Simulation summary

1. Sn₃GeSi₂ (space group P3m1), biaxially strained by -0.5% in the (101̄0) plane: GFN1-xTB (tight binding) V/N 27.6 Å^3/atom
2. AgIn (space group R-3m): DFT (LDA) V/N 19.2 Å^3/atom
3. ordered Hf₀.₅Ti₀.₅C (space group Pmmn): SevenNet-l3i5 (machine-learned potential) V/N 11.4 Å^3/atom
4. Ni (space group Fm-3m): AM05 V/N 10.4 Å^3/atom [experiment: volume = 10.94 Å³/atom (diffraction)]
5. FeNi (space group Pmmn): EAM (force field) V/N 11.3 Å^3/atom [experiment: FeNi (P4/mmm): volume = 11.49 Å³/atom (diffraction)]
6. Hg2BiBr (space group R-3m), at 6 GPa: DFT (r2SCAN) V/N 26.6 Å^3/atom
7. SrSn₂Si₂ (space group P3̄m1): PET-OMAD-S (machine-learned potential) V/N 25.6 Å^3/atom
8. B2 AuCd: rVV10 V/N 19.8 Å^3/atom [experiment: volume = 18.30 Å³/atom (diffraction)]
9. SbVO₄ (space group I4̄m2): DFT-PBEsol (remark: not the ground state) V/N 12.4 Å^3/atom
10. Al₂PBi (space group R3m): PET-OMat-S (machine-learned potential) V/N 26.6 Å^3/atom
11. NaLiIr₂O₄ (space group P2/m), biaxially strained by -1.2% in the (010) plane: SevenNet-0 (machine-learned potential) V/N 10.8 Å^3/atom
12. CSi₁₁ (space group P3m1): DFT (LDA) V/N 17.9 Å^3/atom
13. BiInSb₂Te₆ (space group R3m), at 0.5 GPa: DFT (LDA) V/N 30.9 Å^3/atom
14. ordered GaP₀.₅Sb₀.₅ (space group R3m), biaxially strained by -2.4% in the (112̄0) plane: PET-MAD-S 1.6 (machine-learned potential) V/N 23.6 Å^3/atom
15. SrCaTiSnO₆ (space group Pmmm), at 5 GPa: rigid-ion Morse (force field) V/N 12.1 Å^3/atom
16. beta-quartz germanium dioxide (space group P6₂22): DFT (r2SCAN) V/N 16.4 Å^3/atom [experiment: GeO2 (P42/mnm): volume = 9.26 Å³/atom (diffraction)]
17. Cd₅ZnS₅Se (space group P3m1), at 1 GPa: PET-OMAD-S (machine-learned potential) V/N 24.0 Å^3/atom
18. rock-salt SnAs (space group Fm-3m): DFT-PBEsol V/N 23.3 Å^3/atom
19. In₃PAs₂ (space group P3m1), biaxially strained by +1.5% in the (0001) plane: DFT-PBE V/N 28.9 Å^3/atom
20. AuCdSn₂ (space group P6̄m2), uniaxial strain ε = -1.2% along [112̄0]: SevenNet-l3i5 (machine-learned potential) V/N 25.6 Å^3/atom
21. ordered Ge₁.₅Si₁.₅N₄ (space group R3), biaxially strained by -2.4% in the (0001) plane: DFT-PBE V/N 10.3 Å^3/atom
22. Pt₂Ni₂GeSi₃ (space group Pm), biaxially strained by +0.8% in the (001) plane: DFT-PBEsol V/N 13.8 Å^3/atom
23. zinc metavanadate (space group C2), uniaxial strain ε = +1.5% along [001]: PET-OMat-S (machine-learned potential) V/N 14.7 Å^3/atom [experiment: unstrained ZnV2O6 (C2): volume = 11.07 Å³/atom (diffraction)]
24. beta-diplatinum silicide: r²SCAN+SOC V/N 14.5 Å^3/atom [experiment: Pt2Si (I4/mmm): volume = 15.49 Å³/atom (diffraction)]
25. NbP (space group I41md), -0.75% biaxial strain in the (100) plane: PET-MAD-S 1.6 (machine-learned potential) V/N 15.8 Å^3/atom
26. GaAs (space group P63/mmc): DFT-PBE V/N 19.8 Å^3/atom [experiment: GaAs (F-43m): volume = 22.59 Å³/atom (diffraction)]
27. KCuCl₂ (space group P4/mmm): DFT-PBE V/N 24.3 Å^3/atom
28. AlB3N4 (space group C2/m): rev-vdW-DF2 V/N 9.8 Å^3/atom
29. AuNaTe₄ (space group P2/c): MACE-MPA-0 (machine-learned potential) (remark: doubtful: it relaxed to a cell whose proportions differ from the given one's by over 8%) V/N 33.2 Å^3/atom
30. La₂ScInO₆ (space group Fm3̄m): MACE-MPA-0 (machine-learned potential) V/N 14.0 Å^3/atom
31. Sn₂ZnO₃ (space group P4/nmm): PBE+D3(BJ) V/N 17.1 Å^3/atom
32. PbSiGe₆ (space group Amm2), uniaxial strain ε = -0.8% along [010]: DFT-PBEsol V/N 25.0 Å^3/atom